Formula; Space group; System; Method; Remark; Result; experiment
AlLiC₂O₆; R3̄, #148; -; DFT-LDA; -; electron effective mass 1.06 electron masses; -
HgK₂O₂; I4/mmm, #139; -; DFT (PBEsol); -; volume 21.1 Å³ per atom; volume 21.47 Å³/atom (diffraction)
Zn₆SeS₂Te₃; P31m, #157; (0001) in-plane biaxial strain of +1.6%; DFT (PBEsol); -; volume 24.5 Å³ per atom; -
ThCr2Si2-type Co₂LaP₂; I4/mmm, #139; AFM, alternating (100) planes; AM05; -; volume 15.3 Å³ per atom; -
PbNbBa₂O₆; P4/mmm, #123; -; MACE-MPA-0 (machine-learned potential); -; lowest optical phonon at the zone centre (negative if imaginary) -237.7 cm⁻¹; -
In₂Zr₄BO; P3̄m1, #164; pressure: 2 GPa; DFT (PBEsol); -; density of states at the Fermi level 0.439 states/eV per atom; -
Cd3Sn2MgO6; P4mm; -; rVV10; -; "density 5.712 g/cm³; mean distance to the nearest neighbour 2.221 Å; lattice constant a 4.138 Å; lattice constant c 11.80 Å; mean distance from the Mg site to its 4 nearest neighbours 2.086 Å"; -
ZrHfBa₂O₆; P4/mmm, #123; uniaxial strain ε = -1.5% along [110]; WC; -; theoretical smallest direct gap 3.362 eV; -
TiO₂; P6₂22, #180; (112̄0) in-plane biaxial strain of -4.5%; revPBE; -; theoretical band gap 3.52 eV; unstrained TiO2 (anatase, I41/amd): band gap 3.2 eV
WTaS₄; -; two-dimensional structure; r2SCAN meta-GGA; -; density of states within about 0.2 eV of the Fermi level 0.348 states/eV per atom; -
PtS₂; -; two-dimensional structure, lattice fixed to that of PtSe₂; HSEsol; -; electron affinity 4.77 eV; -
Ga₄TeSe₂S; P3m1, #156; P3m1 ordering, 12% unlike pairs; PBE+D3(BJ); -; volume 24.9 Å³ per atom; -
RbAsF6; R-3; -2.4% uniaxial strain along [0001], other dimensions held; PBE+D3; doubtful: this method may have relaxed the cell to another structure than the given one; electron effective mass 1.05 electron masses; -
HfY₂SiO₇; Cm, #8; -; r2SCAN meta-GGA; -; formation energy -3.61 eV per atom; -
SnSrLi₂S₄; I4̄2m, #121; -; r2SCAN meta-GGA; -; "lowest optical phonon at the zone centre (negative if imaginary) 100.2 cm⁻¹; mean electronic relative permittivity 4.654; long-wavelength refractive index (mean over directions) 2.157; birefringence (extraordinary less ordinary index) -0.027"; -
wurtzite BSb; -; -; DFT (PBEsol); doubtful; "mean electronic relative permittivity 11.06; long-wavelength refractive index (mean over directions) 3.326"; -